La2GaN3 (C2/c), (11-1) face by r2SCAN meta-GGA => specific surface energy 1.20 J/m2
Cd4Te3Se (Pmm2), point defect Li_Cd by r2SCAN+rVV10, against HSE06's band edges => acceptor ionization energy ΔE_A from the valence band edge 0.11 eV, ionisation energy of the defect's deepest level with respect to the closer band edge 0.11 eV
Hf24GeSi7O64 (P-42m) by r2SCAN meta-GGA => density ρ 9.14 g/cm³, energy relative to the most stable decomposition products 55 meV per atom, cohesive energy 7.42 eV atom⁻¹
LiPdAl2 (Fm-3m), (221) surface by r2SCAN meta-GGA => specific surface energy 1.26 J/m2
MgZr3O (Cmcm) by DFT (PBEsol) => volume per atom 18.1 Å³/atom
GaGeO3 (P-31m), start: r²SCAN by G0W0 from r2SCAN => lowest direct QP gap from one-shot GW starting from r2SCAN 4.75 eV, r2SCAN-based G0W0 direct–fundamental gap difference 0.08 eV
La3BiO6 (P2_1/m) by HSE06 hybrid DFT => net magnetization 0.00 Bohr magnetons per atom
C2H2N6 (P2_1/c) by r2SCAN+rVV10 => lattice energy 99.2 kJ/mol
Sr3Rh8B6 (Fmmm) by r2SCAN meta-GGA => volume per atom 14.0 Å³/atom; vs lab value: volume 13.92 Å³/atom (diffraction)
HgCd7Zn8Te12Se4 (P1) by HSEsol => computed band gap in the presence of spin-orbit coupling 1.31 eV, density ρ 5.96 g/cm³, energy relative to the most stable decomposition products 27 meV per atom
D019 Fe3Sn by r2SCAN meta-GGA => elongation of the Wulff shape 1.325, degree of flatness of the equilibrium particle shape 1, largest {hkl} Wulff area fraction 59 %, Wulff-shape surface energy Σγ_hkl A_hkl/ΣA_hkl 1.35 J/m2, formation energy ΔE_f for a 5 nm crystallite 0.220 eV atom⁻¹, sphericity (Wulff construction) 0.92
In3Te4 (P-3m1) by rev-vdW-DF2 => heat of formation -0.22 eV atom⁻¹
Ce2BiN (P4/nmm) by r2SCAN+rVV10 => heat of formation -1.45 eV atom⁻¹
TiSn2O6 (P4_2/mnm) by HSE06 with spin-orbit coupling where it matters, over all directions => conduction-band effective mass 0.97 m0
Sc8ZrN6 (R-3), point defect O_i by r2SCAN meta-GGA => binding energy of a single interstitial O atom 6.83 eV, relaxation volume of one O interstitial -5.3 Å³, change in total magnetic moment of the cell on adding one O atom 0.00 μ_B
K3GaSe3 (P2_1/c) by r2SCAN meta-GGA => heat of formation -1.27 eV atom⁻¹